Simulation summary

With r²SCAN, we obtain for cubic Lu2O3 [Ia-3, No. 206] (no spin) a volume of 13.9 Å³ per atom. Measurements on Lu2O3 (Ia-3) find a volume of 14.04 Å³/atom (diffraction).
With r2SCAN+U, we obtain for Ba2Ti6O13 [C2/m] a magnetic moment of 0.00 μ_B/atom.
With the study of adsorption in HSE06+D4 (starting from r2SCAN's structures), we obtain for the (001) surface of Ti2NbMo2 [I4/mmm] an O* adsorption energy ΔE_ads (hybrid DFT, HSE06+D4) of -2.536 eV.
Calculations on orthorhombic La2Au3Sb [Pmm2, No. 25] with r2SCAN+rVV10 yield a mass per unit volume of 10.84 g/cm^3, an E_hull (compound itself excluded from the hull) of 66 meV atom⁻¹, an E_coh per atom of 4.72 eV per atom and a DOS at the Fermi level of 0.44 per eV per atom.
With r²SCAN, we obtain for Cd2GeO4 [R-3] a ΔHf of -1.50 eV per atom.
Calculations on tetragonal MgRu2O6 [P42/mnm, No. 136] (bands: r2scan) with r²SCAN yield a bandwidth W of the frontier d manifold of 2.79 eV, a largest transfer integral within the frontier d-band manifold of 0.397 eV and an energy spread of the frontier d-orbital levels of 0.49 eV.
Calculations on monoclinic AsTeSe [C2/m, No. 12] with r2SCAN+rVV10 yield a bulk modulus B0 of 26 GPa.
Calculations on tetragonal BaCu9Ga4 [I4/mcm, No. 140] with r²SCAN yield a mean formation energy of a set of vacancies of 0.88 eV.
Calculations on cubic Li2PdSn [F-43m, No. 216] with r2SCAN+rVV10 yield a mass per unit volume of 6.32 g/cm^3, an E_hull (compound itself excluded from the hull) of -25 meV atom⁻¹, an E_coh per atom of 3.37 eV per atom and a DOS at the Fermi level of 0.33 per eV per atom.
Calculations on orthorhombic La2SiAs [Cmcm, No. 63] with r²SCAN yield a magnetic moment of 0.00 μ_B/atom.
Calculations on orthorhombic V3MoRu2 [Cmmm, No. 65] with r²SCAN yield a ΔHf of -0.31 eV per atom.
With the RPA on parting layers (on PBEsol's orbitals, with r2SCAN+D4's spacing and relaxation), we obtain for ZnN2H4Te [P21] an exfoliation energy in the random phase approximation of 18.9 meV Å⁻².